First-principles data

We ran PBE+D3 on Cd1 Cs2 Se8 Sn3 (P2_12_12_1, No. 19) and found that its V/N is 33.2 Å^3/atom. Experimentally, Cd1 Cs2 Se8 Sn3 (P212121) has a volume of 33.44 Å³/atom (293 K, diffraction).
We ran DFT (r2SCAN) on lithium molybdate (R-3, No. 148) and found that its V/N is 13.4 Å^3/atom. As measured, it has a volume of 13.49 Å³/atom (150 K, diffraction).
We ran r2SCAN+D4 on O21 Se6 Sr4 V2 (Fdd2, No. 43) and found that its V/N is 14.7 Å^3/atom. When it is measured, the volume is 14.90 Å³/atom (296 K, diffraction).
We ran DFT-PBE on osmium tetroxide (C2/c, No. 15) and found that its V/N is 21.9 Å^3/atom. Experiment gives OsO4 (C2) a volume of 16.43 Å³/atom (diffraction).
When hemimorphite (Zn4Si2O7(OH)2·H2O) is calculated with MS2, the V/N is 11.5 Å^3/atom. In the lab, it shows a volume of 11.53 Å³/atom (diffraction).
We ran DFT (r2SCAN) on iseite (Mn2Mo3O8) and found that its V/N is 11.4 Å^3/atom. Experiment gives it a volume of 11.48 Å³/atom (293 K, diffraction).
We ran DFT-PBEsol on antimony pentoxide (C2/c, No. 15) and found that its V/N is 11.7 Å^3/atom. In the lab, it shows a volume of 11.37 Å³/atom (diffraction).
We ran DFT-PBEsol on La3LuSe6 (Pnnm) and found that its V/N is 26.2 Å^3/atom. Experimentally, La3LuSe6 (Pnnm) has a volume of 26.68 Å³/atom (193 K, diffraction).
We ran revPBE on defect chalcopyrite mercury gallium selenide and found that its V/N is 28.3 Å^3/atom.
We ran PBE0 on hexagonal close-packed osmium and found that its V/N is 13.8 Å^3/atom. Measurements on it find a volume of 13.98 Å³/atom (diffraction).
When FeSi-type RuGe is calculated with PET-OMat (a learned potential that was trained on PBE), at its own relaxed structure and not DFT's, the V/N is 14.6 Å^3/atom.
We ran r2SCAN-L on K1 S8 Sb5 (Pc, No. 7) and found that its V/N is 27.2 Å^3/atom.
When alpha-magnesium hydride (P4_2/mnm, No. 136) is calculated with DFT-PBE, the V/N is 10.2 Å^3/atom. Experiment gives MgH2 (P42/mnm) a volume of 10.27 Å³/atom (diffraction).
When alpha-dysprosium(III) sulfide is calculated with SCAN, the V/N is 21.2 Å^3/atom. In experiments on it, the volume is 21.40 Å³/atom (diffraction).
When rock-salt barium oxide (Fm-3m, No. 225) is calculated with optB86b-vdW, the V/N is 21.0 Å^3/atom.
When potassium borohydride (P4_2/nmc, No. 137) is calculated with r2SCAN+D4, the V/N is 11.7 Å^3/atom. As measured, it has a volume of 12.01 Å³/atom (diffraction).
We ran vdW-DF3-opt2 on In1 P2 Se6 Tl1 (P-1, No. 2) and found that its V/N is 26.3 Å^3/atom. In the lab, In1 P2 Se6 Tl1 (P-1) shows a volume of 26.06 Å³/atom (175 K, diffraction).
When LuAg2 (I4/mmm) is calculated with BEEF-vdW, the V/N is 21.3 Å^3/atom.
When PtPb (P63/mmc) is calculated with HSEsol, the V/N is 21.4 Å^3/atom. Experimentally, it has a volume of 21.49 Å³/atom (diffraction).
We ran r2SCANh on xenotime terbium phosphate and found that its V/N is 12.0 Å^3/atom. In experiments on it, the volume is 12.18 Å³/atom (diffraction).
When fcc silver is calculated with hybrid DFT (HSE06), the V/N is 17.7 Å^3/atom. As measured, it has a volume of 17.06 Å³/atom (diffraction).
We ran revTPSS on ThOSe (P4/nmm) and found that its V/N is 19.0 Å^3/atom. In experiments on it, the volume is 19.10 Å³/atom (diffraction).
We ran r2SCAN+D4 on S3 Ta1 Tl1 (Pnma, No. 62) and found that its V/N is 23.3 Å^3/atom. Experimentally, it has a volume of 22.97 Å³/atom (diffraction).
When LaB4 (P4/mbm) is calculated with PET-MAD (a learned potential that was trained on r2SCAN), at its own relaxed structure and not DFT's, the V/N is 11.2 Å^3/atom. Experiment gives it a volume of 11.21 Å³/atom (diffraction).
When A-lanthanum oxide is calculated with DFT (r2SCAN), the V/N is 16.4 Å^3/atom. Experiment gives La2O3 (Ia-3) a volume of 18.62 Å³/atom (diffraction).
When K3Ta2AsSe11 (Cc) is calculated with revTPSS, the V/N is 28.7 Å^3/atom. In experiments on it, the volume is 27.78 Å³/atom (diffraction).
We ran DFT (r2SCAN) on hexagonal MnPtGa (P63/mmc) and found that its V/N is 15.1 Å^3/atom. Experimentally, MnPtGa (P63/mmc) has a volume of 15.08 Å³/atom (diffraction).
When lithium borohydride (Pnma, No. 62) is calculated with PBE0, the V/N is 8.7 Å^3/atom.
When Cu2 O5 S2 Sc2 Sr3 (I4/mmm, No. 139) is calculated with PBE0, the V/N is 15.4 Å^3/atom. When Cu2 O5 S2 Sc2 Sr3 (I4/mmm) is measured, the volume is 15.42 Å³/atom (diffraction).
We ran r2SCANh on Cl1 O3 Pb1 V1 (Pnma, No. 62) and found that its V/N is 16.1 Å^3/atom.
When γ-CuTi-type TiAg is calculated with revPBE, the V/N is 17.9 Å^3/atom. As measured, TiAg (P4/mmm) has a volume of 17.17 Å³/atom (diffraction).
When tausonite (strontium titanate) is calculated with r2SCAN0, the V/N is 11.7 Å^3/atom. Experimentally, it has a volume of 11.91 Å³/atom (diffraction).